Calculated properties

Q: What does MACE-MPA-0 (machine-learned potential) give for hexagonal close-packed Zn?
A: The mean atomic volume is 15.2 Å³/atom.
In the lab, it shows a volume of 15.21 Å³/atom (diffraction).

Task: estimate the PBE result for WZ AlAs (remark: doubtful).
Answer: mean atomic volume 23.5 Å³/atom
As measured, AlAs (F-43m) has a volume of 22.67 Å³/atom (diffraction).

Q: What does MACE-MPA-0 (machine-learned potential) give for PdSe2 (Pa-3)?
A: The mean atomic volume is 20.4 Å³/atom.
Experimentally, PdSe2 (Pbca) has a volume of 21.20 Å³/atom (diffraction).

Task: estimate the RPBE result for Al$_{5}$GaP$_{6}$ (Pmm2, No. 25).
Answer: mean atomic volume 21.4 Å³/atom